Computed values

## Ta2NbIr (Fm-3m)
mBEEF results
formation energy: -0.44 eV/atom

## Cd3BeTeS3 (R3m, rhombohedral)
GAM results
shear modulus (Hill average): 21.07 GPa
Young's modulus (Hill average): 55.04 GPa
elastic constant C11: 77.80 GPa
elastic constant C12: 32.84 GPa
elastic constant C13: 29.81 GPa

## SnIn2ZnN4 (I-4, tetragonal)
PET-OMAD-S (machine-learned potential) results
remark: without LO-TO splitting
highest zone-center phonon frequency: 604 cm-1

## CdLaO2Br (I4mm, tetragonal)
DFT (PBEsol) results
remark: doubtful
mean electronic relative permittivity: 4.597
long-wavelength refractive index (mean over directions): 2.144

## Y10PN (P2/m, monoclinic), +3% isotropic strain within the (001) plane
PET-OMat-S (machine-learned potential) results
volume: 30.0 Å³/atom

## LaTi2Ni (P4/mmm)
HSE06 hybrid DFT results
remark: doubtful
mean Fermi velocity: 2.709 10⁵ m/s

## BiGaSb2S6 (R3m)
SevenNet-l3i5+D3(BJ) (machine-learned potential) results
formation energy: -0.43 eV/atom

## VWTa4 (P4/mmm, tetragonal)
PET-OMat-S (machine-learned potential) results
volume: 17.1 Å³/atom

## CdSn3O4 (Pmm2)
CAM-B3LYP results
calculated smallest direct gap: 3.987 eV

## L12 Fe3Pt (Pm-3m), +3% biaxial strain in the (111) plane
MEAM (force field) results
remark: without LO-TO splitting
highest zone-center phonon frequency: 227 cm-1

## Al4Pd2Ir (Cmmm, orthorhombic)
r2SCAN meta-GGA results
density of states within about 0.2 eV of the Fermi level: 0.279 states/eV per atom

## In2Zr4BO (P-3m1, trigonal)
HSE06 hybrid DFT results
remark: doubtful: it includes the strain energy of another functional's geometry
formation energy: -0.97 eV/atom

## Hf2Ga (I4/mcm)
MACE-MPA-0 (machine-learned potential) results
formation energy: -0.42 eV/atom

## R-Nb2O5, shear strain of +1.8% between the [010] and [001] directions
DFT (PBEsol) results
lowest optical phonon at the zone centre (negative if imaginary): 118.7 cm⁻¹
mean electronic relative permittivity: 5.249
long-wavelength refractive index (mean over directions): 2.291
experiment: unstrained Nb2O5 (B, C2/c): refractive index 2.64 (at 632.8 nm)

## V2SiMoC4 (P3m1, trigonal), -1% isotropic strain within the (0001) plane
PET-MAD-S 1.6 (machine-learned potential) results
remark: without LO-TO splitting
highest zone-center phonon frequency: 789 cm-1

## CdRu2Al3 (P4/mmm)
r²SCAN+rVV10 results
volume: 14.8 Å³/atom

## La2SH4 (R-3m), on the lattice of Ac2SH4
DFT (PBEsol) results
lowest optical phonon at the zone centre (negative if imaginary): 71.91 cm⁻¹
mean electronic relative permittivity: 7.016
long-wavelength refractive index (mean over directions): 2.649
birefringence (extraordinary less ordinary index): -0.094

## SnInAlSrO6 (R3, rhombohedral)
HSE06 hybrid DFT results
calculated band gap: 4.47 eV

## Cs2SnCl4Br2 (I4/mmm)
MS-PBEl results
calculated band gap: 2.77 eV

## NaSrBa2 (P4mm, tetragonal)
r2SCAN meta-GGA results
remark: doubtful
resistivity from phonons at 300 K (in the basal plane): 52.01 μΩ cm
resistivity from phonons at 300 K (along c): 104.4 μΩ cm
electron-phonon coupling constant λ: 0.270
electrons' mean free path at 300 K: 8.246 nm

## PuCl3 (P63/m, hexagonal), (0001) plane strained biaxially by +4.5%, remaining dimensions unchanged
DFT (PBEsol) results
largest spin moment on one atom: 4.764 μB
energy relative to the unstrained cell: 20.58 meV/atom
mean in-plane stress, positive in tension: 2.645 GPa

## KAgCdS2 (P2/c)
HSE06 hybrid DFT results
calculated smallest direct gap: 3.296 eV
experiment: KAgCdS2 (alloy, P-3m1): band gap 1.92 eV (diffuse reflectance)

## ordered Sn0.2Ge0.8S0.2Se0.8 (R3m, rhombohedral)
DFT (PBEsol) results
remark: doubtful: it relaxed to a cell whose proportions differ from the given one's by over 8%
formation energy: -0.29 eV/atom

## ordered PbZnS1.5Te0.5 (Pm, monoclinic)
r2SCAN meta-GGA results
hole mass (harmonic mean over directions): 0.811 m_e

## MgGeN2 (R-3m, rhombohedral), +0.5% axial strain in the [11-20] direction
PET-OMAD-S (machine-learned potential) results
energy relative to the unstrained cell: 0.300 meV/atom
uniaxial stress, positive in tension: 1.984 GPa

## ordered ZrTa0.5Nb0.5Ge (Immm, orthorhombic), -1.5% isotropic strain within the (001) plane
r2SCAN meta-GGA results
remark: without LO-TO splitting
highest zone-center phonon frequency: 285 cm-1

## InMg2NaS4 (I-42m, tetragonal)
PET-OMAD-S (machine-learned potential) results
shear modulus (Hill average): 13.18 GPa
Young's modulus (Hill average): 36.14 GPa
elastic constant C11: 61.41 GPa
elastic constant C12: 40.31 GPa
elastic constant C13: 41.85 GPa
elastic constant C33: 50.94 GPa

## low quartz (SiO2), +1.5% axial strain along [0001] at fixed cross-section
SOGGA11-X results
calculated band gap: 9.56 eV
experiment: unstrained SiO2 (quartz, P3121): band gap 9.3 eV (single crystal, 298 K, indirect)

## RhCdF6 (R-3, rhombohedral)
HSE06 hybrid DFT results
calculated band gap: 2.26 eV

## KPbIrH6 (F-43m)
DFT (PBEsol) results
calculated band gap: 1.97 eV

## YLuO3 (P2/m, monoclinic)
GAM results
bulk modulus: 137 GPa

## AlNbO4 (Cmmm), on the lattice of TiNbO4
DFT (PBEsol) results
remark: without LO-TO splitting
highest zone-center phonon frequency: 736 cm-1